{"compound": "corundum-type Ga₂O₃(0001) surface", "system": "4.5 Å thick", "method": "HSE06@PBE", "electron affinity χ [eV]": 3.33, "expt.": "Ga2O3 (C2/m): electron affinity 4 eV"}
{"compound": "Y3MoC3", "space_group": "Cmcm", "system": "neutral Mo vacancy, 28-atom cell, from the pure elements", "method": "DFT (LDA)", "remark": "doubtful: it includes the strain energy of another functional's geometry", "E_f [eV]": 5.61}
{"compound": "Au₂In₃(0001) surface", "space_group": "P6₃/mmc", "system": "19.9 Å thick", "method": "DFT-HSE06", "remark": "doubtful: it includes the strain energy of another functional's geometry", "specific surface energy [J/m2]": 0.65}
{"compound": "Zr₂S(11-20) surface", "space_group": "P-3m1", "system": "14.1 Å thick", "method": "DFT-PBEsol", "workfunction [eV]": 3.40}
{"compound": "Li₅AlS₄", "space_group": "P2₁/m", "system": "point defect Ge_Al, on 1 of 4 sublattice sites", "method": "DFT-r2SCAN", "substitution energy E_sub [eV]": 3.57}
{"compound": "12H-CdI2", "space_group": "P-3m1", "system": "sheet, 3 layers", "method": "HSE06+D3", "computed min. direct gap [eV]": 3.506, "expt.": "CdI2 (P63mc): smallest direct gap 3.8 eV (at an unstated temperature, by optical reflectivity, on a single crystal)"}
{"compound": "WMo₂STe₄Se", "space_group": "Cm", "method": "HSE12", "computed band gap [eV]": 1.50}
{"compound": "Ag9Al2Sn", "space_group": "P4/mmm", "system": "neutral C interstitial, 24-atom cell, from the pure elements", "method": "DFT-r2SCAN", "E_f [eV]": 2.80}
{"compound": "TaRu₂Fe(110) surface", "space_group": "Fm-3m", "system": "6.5 Å thick", "method": "DFT (LDA)", "net spin moment [μB/atom]": 0.89}
{"compound": "Zr₄TiZn", "space_group": "Cmmm", "method": "DFT-r2SCAN", "a-axis lattice constant [Å]": 4.384, "b [Å]": 12.97, "lattice constant c [Å]": 4.341}
{"compound": "NaClF₂(10-10) surface", "space_group": "R-3m", "system": "5.4 Å thick", "method": "PET-MAD-S 1.6+D3(BJ) (machine-learned potential)", "specific surface energy [J/m2]": 0.42}
{"compound": "Zn2Cd2STe3", "space_group": "Cmm2", "method": "mTASK", "hole effective mass mh* harmonically averaged over directions [mₑ]": 0.319}
{"compound": "Ta2AuAl", "system": "(110) film, about 8 Å thick, with In for the outermost Al", "method": "DFT-HSE06", "workfunction [eV]": 4.45}
{"compound": "CaIrSn₃", "space_group": "I4mm", "method": "PET-OMAD-S (machine-learned potential)", "remark": "without LO-TO splitting", "highest-frequency Γ mode without LO–TO splitting [cm-1]": 216}
{"compound": "Mg2TaN3", "space_group": "C2/m", "system": "Mo substituting for Ta, 1 in 6", "method": "TM", "remark": "doubtful: differences from other cells or methods may come from unequal k-meshes, smearings or other settings", "highest spin moment of any atom [Bohr magnetons]": 0.643}
{"compound": "cubic Laves phase TiCo₂", "system": "point defect In_Ti, on 1 of 8 sublattice sites", "method": "DFT-HSE06", "DOS near EF (about ±0.4 eV) [states/eV per atom]": 0.833}
{"compound": "MnS₂", "system": "2D form", "method": "HSEsol", "computed largest Eg near the Fermi energy [eV]": 0.773, "computed ε(lowest unoccupied) − ε(highest occupied) [eV]": 0.773, "highest spin moment of any atom [Bohr magnetons]": 3.346}
{"compound": "Ni₄Al", "space_group": "C2/m", "method": "DFT-r2SCAN", "DOS near EF (about ±0.4 eV) [states/eV per atom]": 1.266}
{"compound": "Mn₅Ge(100) surface", "space_group": "Cmmm", "system": "3.7 Å thick", "method": "DFT-PBEsol", "remark": "doubtful", "mean NN distance [Å]": 2.402, "height difference between the highest and lowest nuclei in the film [Å]": 2.612, "closest atom–atom distance [Å]": 2.371}
{"compound": "Ba₂Y₂Bi₂S(100) surface", "space_group": "I4/mmm", "system": "10.3 Å thick", "method": "DFT-r2SCAN", "DOS near EF (about ±0.2 eV) [states/eV per atom]": 0.955}
{"compound": "AsS₂", "space_group": "P2₁", "system": "point defect Te_S (site 6 of 8), dopant: Te, 3.12%", "method": "HSE06+D3(BJ)", "computed largest Eg near the Fermi energy [eV]": 1.818, "computed ε(lowest unoccupied) − ε(highest occupied) [eV]": 1.818}
{"compound": "Rh2Co", "space_group": "P-3m1", "system": "(10-10) surface, 9.1 Å film", "method": "mBEEF", "remark": "doubtful: it includes the strain energy of another functional's geometry", "specific surface energy [J/m2]": 2.25}
{"compound": "ordered In₀.₄Ga₀.₂Al₀.₄As", "space_group": "Imm2", "method": "DFT-r2SCAN", "average volume per atom [Å^3/atom]": 25.0}
{"compound": "ordered In₀.₃₇₅Ga₀.₁₂₅Al₀.₅As", "space_group": "Cm", "system": "neutral point defect Ga_As (site 2 of 8), calculated in a cell of 32 atoms", "method": "DFT-r2SCAN", "remark": "doubtful", "total spin moment ms of the cell [Bohr magnetons]": 0.222, "highest spin moment of any atom [Bohr magnetons]": 0.028}
{"compound": "CrSeBr", "system": "point defect S_Se in a sheet, on 1 of 12 sublattice sites", "method": "HISS", "ionisation energy [eV]": 7.01}
{"compound": "YSc₂Ga₃N₆", "space_group": "C2/m", "system": "neutral point defect Va_N (site 2 of 2), 36-atom supercell, referenced to the pure elements", "method": "DFT-r2SCAN", "E_f [eV]": 3.67}
{"compound": "V₄Co₅Sb₅", "space_group": "I-4", "system": "neutral point defect Sb_V, 28-atom supercell, referenced to the pure elements", "method": "DFT-PBEsol", "E_f [eV]": 1.78}
{"compound": "Heusler FeCo₂Ge", "space_group": "Fm-3m", "system": "point defect In_Fe, on 1 of 8 sublattice sites", "method": "DFT-PBEsol", "substitution energy E_sub [eV]": 1.25}
{"compound": "Y₃In₃Se₂S₄", "space_group": "P1", "method": "PET-OMat-S (machine-learned potential)", "ΔEf [eV/atom]": -1.38}
{"compound": "Au₅Zn₂Al₂(010) surface", "space_group": "C2/m", "system": "8.7 Å thick", "method": "BLYP", "remark": "doubtful: it includes the strain energy of another functional's geometry", "specific surface energy [J/m2]": 0.45}
{"compound": "Ca₄LaSe₅(110) surface", "space_group": "I4/mmm", "system": "8.9 Å thick", "method": "SOGGA", "remark": "doubtful: it includes the strain energy of another functional's geometry", "specific surface energy [J/m2]": 0.50}
{"compound": "NbMoAs₄", "space_group": "P2/m", "method": "HSE03", "computed band gap [eV]": 0.00}